Simulation summary

Q: What does r2SCAN+D3(BJ)-ATM give for C12H8AgN5O3 in C2?
A: The hole effective mass (harmonic mean over directions) is 4.007 m_0.

Task: estimate the r2SCAN meta-GGA result for MgNOSc in Pbcm (1.5 GPa) (remark: doubtful).
Answer: hole effective mass (harmonic mean over directions) 0.511 m_0

Q: What does LAK give for SnZnSSe in P3m1 (+3% biaxial strain in the (0001) plane)?
A: The hole effective mass (harmonic mean over directions) is 0.436 m_0.

Q: What does rVV10 give for C4H8N10O8 in P-1 (-0.8% (010) biaxial strain) (remark: doubtful)?
A: The hole effective mass (harmonic mean over directions) is 4.667 m_0.

When unstrained S3Ti (P21/m) is measured, the hole mass is 0.95 m_e (along b, nano-ARPES).
Q: What does rev-vdW-DF2 give for S3Ti in P2_1/m (sheared by +4.5% between the [010] and [001] axes) (remark: doubtful: the gap is so narrow that the bands may be inverted)?
A: The hole effective mass (harmonic mean over directions) is 0.683 m_0.

Task: estimate the DFT-LDA result for C2CsCu in P4/mmm (remark: doubtful).
Answer: hole effective mass (harmonic mean over directions) 1.034 m_0

Task: estimate the GLLB-SC result for MgZn5Se2Te4 in P3m1 (-1.2% biaxial strain in the (0001) plane).
Answer: hole effective mass (harmonic mean over directions) 0.324 m_0

Q: What does r2SCAN+D3(BJ) give for ordered In0.25Al0.75P0.5Sb0.25As0.25 in Cm (+2% (100) biaxial strain)?
A: The hole effective mass (harmonic mean over directions) is 0.247 m_0.